We ran DFT (r2SCAN) on MoGeSi (space group I4mm) (remark: doubtful: it includes the strain energy of another functional's geometry) and found that its enthalpy of formation is -0.26 eV/atom.
When GeSn₃Si₂N₈ (space group Pm) is calculated with PET-OMAD-S (machine-learned potential), the enthalpy of formation is -0.27 eV/atom.
When CrCo (space group P4/mmm) is calculated with DFT (PBEsol), the enthalpy of formation is 0.00 eV/atom.
We ran DFT (r2SCAN) on TaWN₂ (space group Imm2) and found that its enthalpy of formation is -0.78 eV/atom.
We ran MACE-MPA-0 (machine-learned potential) on Cu3Au-type Ag₃Au and found that its enthalpy of formation is -0.04 eV/atom.
When Li₃Ag (space group Fm-3m) is calculated with DFT (r2SCAN) (remark: doubtful: it includes the strain energy of another functional's geometry), the enthalpy of formation is -0.11 eV/atom.
When K₂TeCl₆ (space group Fm-3m) is calculated with PET-OMAD-S+D3(BJ) (machine-learned potential), the enthalpy of formation is -1.39 eV/atom.
We ran DFT (PBEsol) on TiNb₂Al₉ (space group C2/m) and found that its enthalpy of formation is -0.42 eV/atom.
When NbMoIr₂Si₂ (space group Pmc2₁) is calculated with DFT (PBE) (remark: doubtful), the enthalpy of formation is -0.69 eV/atom.
We ran PET-OMat-S+D3(BJ) (machine-learned potential) on Cd₂Zn₃S₄Se (space group R3m) and found that its enthalpy of formation is -0.73 eV/atom.
We ran DFT (PBE) on CsNbWO₆ (space group Imma) (remark: doubtful: it includes the strain energy of another functional's geometry) and found that its enthalpy of formation is -2.51 eV/atom.
We ran DFT (LDA) on a 2D slab of MoTe₂ (space group P2₁/m) (1-layer) and found that its enthalpy of formation is -0.15 eV/atom.
We ran DFT (PBE) on TiCoSi (space group Pnma) (remark: doubtful: it includes the strain energy of another functional's geometry) and found that its enthalpy of formation is -0.81 eV/atom.
When Nb₄V₂C₃N₃ (space group C2/m) is calculated with DFT (PBE) (remark: doubtful: it includes the strain energy of another functional's geometry), the enthalpy of formation is -0.79 eV/atom.
As measured, CrSi2 (P6222) has a formation enthalpy of -83.7 kJ/mol, or -0.289 eV/atom (298 K, Knudsen effusion mass spectrometry). When CrSi₂ (space group I4/mmm) is calculated with SevenNet-l3i5 (machine-learned potential), the enthalpy of formation is -0.41 eV/atom.
We ran PET-MAD-S 1.6 (machine-learned potential) on BaSrSi2N4 (space group Cmc21) and found that its enthalpy of formation is -1.40 eV/atom.
In experiments on Sr2MgSi2O7 (P-421m), the formation enthalpy is -3.3309 eV/atom (298 K). We ran DFT (PBEsol) on melilite-type Sr₂MgSi₂O₇ and found that its enthalpy of formation is -3.09 eV/atom.
We ran PET-OMat-S (machine-learned potential) on A15 Nb3Ga (space group Pm-3n) and found that its enthalpy of formation is -0.17 eV/atom.
When TaNbMoWAs₈ (space group Cm) is calculated with PET-OMAD-S (machine-learned potential), the enthalpy of formation is -0.39 eV/atom.
In experiments on HfTiO4 (orthorhombic alpha-PbO2 type, disordered, Pbcn), the formation enthalpy is -2034 kJ/mol (powder, 298 K, oxide-melt solution calorimetry with tabulated oxide enthalpies). We ran DFT (PBEsol) on HfTiO4 (space group P-421m) and found that its enthalpy of formation is -3.37 eV/atom.
As measured, SnF2 (C2/c) has a formation enthalpy of -648.5 kJ/mol (298.15 K). When γ-SnF₂ is calculated with DFT (LDA) (remark: doubtful: it includes the strain energy of another functional's geometry), the enthalpy of formation is -2.40 eV/atom.
When TiSnF₈ (space group Cmmm) is calculated with vdW-DF-cx, the enthalpy of formation is -2.92 eV/atom.
In the lab, Ta2Si (I4/mcm) shows a formation enthalpy of -30 kcal/mol (298 K). When Ta₂Si (space group I4/mcm) is calculated with RPBE (remark: doubtful: it includes the strain energy of another functional's geometry), the enthalpy of formation is -0.54 eV/atom.
We ran MACE-MPA-0 (machine-learned potential) on Ta4Si3C (space group Pm-3m) and found that its enthalpy of formation is 0.02 eV/atom.
We ran RPBE on TaNbC₂ (space group C2/m) (remark: doubtful: it includes the strain energy of another functional's geometry) and found that its enthalpy of formation is -0.65 eV/atom.
We ran DFT (PBEsol) on a 2D slab of SnGeSb₄Se₈ and found that its enthalpy of formation is -0.27 eV/atom.
We ran DFT (PBE) on Cs2SnI6 (space group Fm-3m) and found that its enthalpy of formation is -1.07 eV/atom.
We ran DFT (PBEsol) on AgAuPdSn (space group Pmn2₁) and found that its enthalpy of formation is -0.24 eV/atom.
Experiment gives InTe (I4/mcm) a formation enthalpy of -17.2 kcal/mol, or -0.373 eV/atom (298 K). We ran DFT (PBE) on InTe (space group Pnnm) and found that its enthalpy of formation is -0.27 eV/atom.
We ran r2SCAN+D3(BJ) on Rb₂SeBr₃Cl₃ (space group R-3m) and found that its enthalpy of formation is -1.31 eV/atom.
We ran DFT (PBE) on Sc₄CN₃ (space group Pm-3m) and found that its enthalpy of formation is -1.46 eV/atom.
When GeSi₅ (space group C2/m) is calculated with DFT (LDA), the enthalpy of formation is 0.02 eV/atom.